BaMnZn2 (P4/mmm) (spins alternating (100) planes) was studied in DFT-PBE, where its mean atomic volume equals 22 Å³/atom.
Within DFT-PBE, CaTiO3 (Imma) is found to have a mean atomic volume of 11 Å³/atom. Measurements on CaTiO3 (Pnma) find a volume of 11.17 Å³/atom (diffraction).
Ga2CO (P3m1, trigonal) was studied in optB88-vdW, where its mean atomic volume equals 13 Å³/atom.
Si11C (Pm, monoclinic) ((001) in-plane biaxial strain of +1%) was studied in MACE-MPA-0 (machine-learned potential), where its mean atomic volume equals 19 Å³/atom.
Si7Ge3Sn4 (Imm2, orthorhombic) (+1.5% axial strain in the [010] direction) was studied in DFT (r2SCAN), where its mean atomic volume equals 25 Å³/atom.
La2FeAlO6 (I4/m) (+1.5% biaxial strain in the (110) plane) was studied in DFT-PBE (remark: doubtful: the cells may be in different spin or electronic states, so their differences needn't come from the stated change), where its mean atomic volume equals 12 Å³/atom.
cubic Ba2BiTaO6 (+2% axial strain in the [111] direction) was studied in DFT-PBE, where its mean atomic volume equals 17 Å³/atom.
Ti2Ta2Ru5Al (Amm2, orthorhombic) (+1% axial strain in the [001] direction) was studied in DFT-PBEsol, where its mean atomic volume equals 15 Å³/atom.
cubic LuCu5 ((001) in-plane biaxial strain of +1%) was studied in DFT-PBEsol, where its mean atomic volume equals 14 Å³/atom.
Zn3HgTe4 (P-43m, cubic) (P-42m ordering) was studied in MACE-MPA-0 (machine-learned potential), where its mean atomic volume equals 32 Å³/atom.
NiAs-type TiTe (P63/mmc) was studied in PET-MAD-S 1.6 (machine-learned potential), where its mean atomic volume equals 21 Å³/atom. When it is measured, the volume is 20.34 Å³/atom (diffraction).
Within PBE+D3(BJ), SnMoS4 (P-6m2) (+1.5% biaxial strain in the (0001) plane) is found to have a mean atomic volume of 20 Å³/atom.
TaNbMo2Co8 (P3m1, trigonal) was studied in DFT (r2SCAN) (remark: doubtful), where its mean atomic volume equals 13 Å³/atom.
Within DFT-PBEsol, K2NiO2 (I4/mmm, tetragonal) ((001) in-plane biaxial strain of -3%) is found to have a mean atomic volume of 19 Å³/atom. Experimentally, unstrained K2NiO2 (I4/mmm) has a volume of 20.06 Å³/atom (diffraction).
Within PBE+U, V2SbO5 (I41/amd) is found to have a mean atomic volume of 14 Å³/atom.
AlB2-type lutetium diboride was studied in DFT-PBE, where its mean atomic volume equals 11 Å³/atom. In experiments on it, the volume is 11.26 Å³/atom (diffraction).